Task: estimate the r²SCANh+SOC result for Ca4As2ClI [R-3m].
Answer: cell volume per atom 29 Å^3/atom

Task: estimate the hybrid DFT (HSE06) result for SrGeNb2O8 [C2/m] (biaxial ε∥ = -3%, (001) plane) (remark: without LO-TO splitting).
Answer: highest-frequency Γ mode without LO–TO splitting 945 1/cm

Q: What does DFT (PBEsol) give for RhPt3 [P4/mmm] (remark: doubtful)?
A: The density of states within about 0.2 eV of the Fermi energy is 1.831 states/eV per atom.

Q: What does DFT (PBEsol) give for PbSiGe6 [I-4]?
A: The cell volume per atom is 24 Å^3/atom.

Task: estimate the vdW-DF-cx result for B3AlPSb3 [R3m].
Answer: density of states within about 0.2 eV of the Fermi energy 0.198 states/eV per atom

Task: estimate the WC result for AuPt2Zn [P4/mmm].
Answer: density of states within about 0.2 eV of the Fermi energy 0.754 states/eV per atom and Fermi velocity averaged over the Fermi surface 4.214 10⁵ m/s

Q: What does HSEsol give for WVS3Se [P3m1]?
A: The calculated bandgap is 0.0 eV.

Task: estimate the PET-MAD-S 1.6 (machine-learned potential) result for In5GaAsPSb4 [Cm] (uniaxial [100] strain of +1%).
Answer: total energy per atom referenced to zero strain 0.435 meV atom⁻¹ and uniaxial stress (+ tensile, − compressive) 0.452 GPa

Task: estimate the DFT (PBEsol) result for Ga2Al2PAs3 [Fmm2] (biaxial ε∥ = +1.5%, (001) plane).
Answer: total energy per atom referenced to zero strain 3.492 meV atom⁻¹ and average in-plane stress (tensile positive) 1.659 GPa

Task: estimate the DFT (PBEsol) result for WVO4 [Imm2].
Answer: E_form -2.0 eV/atom

Task: estimate the r²SCAN+D3(BJ)-ATM result for BaSrHf2O6 [R3].
Answer: cell volume per atom 15 Å^3/atom

Task: estimate the r²SCAN+D3(BJ)-ATM result for MgZnSeS [Cc].
Answer: mean clamped-ion dielectric constant 4.854 and static refractive index n(0) averaged over directions 2.203

Q: What does DFT (PBEsol) give for YSc2InN4 [P4mm]?
A: The harmonic mean of the directional hole effective masses is 0.389 m_e, the VRH shear modulus G is 119.3 GPa, the VRH-averaged elastic modulus E is 293.7 GPa, the C11 is 368.1 GPa and the C12 is 78.96 GPa.

Q: What does DFT (r2SCAN) give for fct FePt (uniaxial [100] strain of +1%)?
A: The cell volume per atom is 14 Å^3/atom.
When unstrained FePt (P4/mmm) is measured, the volume is 13.80 Å³/atom (diffraction).

Q: What does M06-SX give for Se2I [C2/m]?
A: The calculated bandgap is 1.5 eV.

Task: estimate the DFT (r2SCAN) result for NaLuPoTe [P3m1] (3 + 3 superlattice).
Answer: E_form -1.4 eV/atom

Q: What does DFT (PBEsol) give for KRbCdZn2Se4 [Cm]?
A: The Debye temperature derived from elastic moduli is 187.2 K.

Q: What does hybrid DFT (HSE06) give for K3OI [Pm-3m]?
A: The E_form is -1.3 eV/atom.

Task: estimate the hybrid DFT (HSE06) result for Zn4OTe3 [P-43m].
Answer: wavenumber of the lowest-lying optical phonon at the Brillouin zone centre (negative if imaginary) 64.33 1/cm

Q: What does MACE-MPA-0+D3(BJ) (machine-learned potential) give for RbK4AuSb2 [R-3m]?
A: The cell volume per atom is 36 Å^3/atom.

Q: What does HSE03 give for SrCu2O2 [I4_1/amd] (uniaxial strain ∥ [001]: +2%, transverse dimensions constant)?
A: The calculated bandgap is 3.0 eV.
Experimentally, unstrained SrCu2O2 (I41/amd) has a band gap of 3.34 eV (polycrystal, spectroscopic ellipsometry).

Q: What does DFT (PBEsol) give for SrTa2Pt2 [I4/mmm]?
A: The cell volume per atom is 22 Å^3/atom.

Task: estimate the DFT (LDA) result for La2Ge2Se [R-3m].
Answer: calculated bandgap 0.0 eV

Q: What does DFT (r2SCAN) give for PtAg [R-3m] (with the lattice vectors of PtPd)?
A: The wavenumber of the lowest-lying optical phonon at the Brillouin zone centre (negative if imaginary) is 93.86 1/cm.

Q: What does PBEsol+SOC give for Sc2O2Se [P-3m1]?
A: The calculated smallest valence-to-conduction band gap at the same k-point is 1.851 eV.

Q: What does DFT (LDA) give for Li3N [Pm-3m] (uniaxial [001] strain of +1.5%)?
A: The cell volume per atom is 14 Å^3/atom.
In the lab, unstrained Li3N (P6/mmm) shows a volume of 11.36 Å³/atom (diffraction).

Q: What does DFT (PBEsol) give for L12 HfPt3 (remark: without LO-TO splitting)?
A: The highest-frequency Γ mode without LO–TO splitting is 169 1/cm.

Task: estimate the DFT (r2SCAN) result for MnTlSn [I4mm] (remark: doubtful: it relaxed to a cell whose proportions differ from the given one's by over 8%).
Answer: wavenumber of the lowest-lying optical phonon at the Brillouin zone centre (negative if imaginary) 34.92 1/cm

Q: What does DFT (PBEsol) give for Ti2WAl5 [Pmm2]?
A: The cell volume per atom is 15 Å^3/atom.

Q: What does DFT (r2SCAN) give for CdHg4SSe4 [I-4m2] (remark: without LO-TO splitting)?
A: The highest-frequency Γ mode without LO–TO splitting is 231 1/cm.

Task: estimate the GAM result for In5As4Sb [R3m] (at 2 GPa).
Answer: wavenumber of the lowest-lying optical phonon at the Brillouin zone centre (negative if imaginary) 28.49 1/cm

Q: What does HSEsol give for SnCl3 [C2/m] (at 2 GPa) (remark: doubtful: the cells may differ in a second way, such as a distortion that only some of them made, so their differences needn't come from the stated change)?
A: The calculated smallest valence-to-conduction band gap at the same k-point is 3.451 eV.